Calculated properties

Calculations on LiScI<sub>4</sub> (#5) with DFT-PBE yield an E<sub>f</sub> of -1.2 eV per atom.
Calculations on BeSiN<sub>2</sub> (#19) with DFT-r2SCAN yield a crystal density of 3.13 g/cc and an atomisation energy per atom of 5.87 eV per atom. Experimentally, BeSiN2 (wurtzite, P63mc) has a density of 3.24 g/cm³ (calculated from lattice parameters, X-ray).
With r2SCAN+U, we obtain for V<sub>2</sub>OBr<sub>2</sub> (#139) a crystal density of 4.31 g/cc and a formation energy with respect to competing phases of 184 meV/atom.
Calculations on TaTe<sub>2</sub> (#164) with r2SCAN+D4 yield an E<sub>f</sub> of -0.4 eV per atom.
Calculations on NbI2Br2 (C2/m) with r2SCAN+rVV10 yield a crystal density of 5.17 g/cc, a formation energy with respect to competing phases of 56 meV/atom and an atomisation energy per atom of 3.31 eV per atom.
Calculations on CaFeRh<sub>2</sub>B<sub>2</sub> (#65) with DFT-PBE yield a maximum local magnetic moment of 0.96 Bohr magnetons, a μ_0M_s of 0.00 T, a Fermi-level spin polarization magnitude of 0.0 % and an energy change from FM to the most stable non-FM ordering of -13 meV per magnetic atom.
Calculations on Li<sub>2</sub>MnN<sub>2</sub>H<sub>2</sub> (#72) with r2SCAN+rVV10 yield a volume of 8 Å³ per atom.
With DFT-r2SCAN, we obtain for ScAl (P4/mmm) an E<sub>f</sub> of -0.5 eV per atom.
With PBEsol+DMFT at 600 K, we obtain for KCu<sub>3</sub>NiO<sub>6</sub> (#166) (double counting: following, kelvin: 600) a proportion of states on the magnetic ions at the poorer edge of the DMFT band gap, defined as 0 if the gap is absent or set by a broad band of 0.0 %.
Calculations on Ca<sub>2</sub>Ni<sub>5</sub>O<sub>12</sub> (#2) with DFT-PBEsol yield a net spin moment of 0.0 μB per atom.
With AFQMC on cohesion (with the RPA's size correction), we obtain for zincblende CuCl an AFQMC atomization energy per atom of 3.16 eV per atom and a correlation share of E<sub>coh</sub> of 40 %. In experiments on it, the cohesive energy is 144.4 kcal/mol, or 3.131 eV per atom (298 K).
Calculations on TiOsP (P-62m) with DFT-PBE yield a crystal density of 10.62 g/cc, a formation energy with respect to competing phases of 19 meV/atom, an atomisation energy per atom of 6.56 eV per atom and an electronic density of states at the Fermi level N(E<sub>F</sub>) of 0.85 per eV per atom.
Calculations on Au<sub>4</sub>Al (#124) with DFT-r2SCAN yield a volume of 18 Å³ per atom. Experimentally, Au4Al (P213) has a volume of 16.59 Å³/atom (diffraction).
Calculations on Au<sub>4</sub>I<sub>3</sub>Cl (#35) with DD-r2SCANH with spin-orbit coupling yield an excess of the smallest direct bandgap over the fundamental bandgap at the DD-r2SCANH level of 0.29 eV.
Calculations on elpasolite-type Rb<sub>2</sub>NaAlF<sub>6</sub> with DFT-PBE yield a crystal density of 3.68 g/cc, a formation energy with respect to competing phases of -33 meV/atom and an atomisation energy per atom of 4.46 eV per atom.
Calculations on Zn<sub>2</sub>Fe<sub>3</sub>MoO<sub>8</sub> (#166) with r2SCAN+U yield a theoretical band gap of 1.1 eV.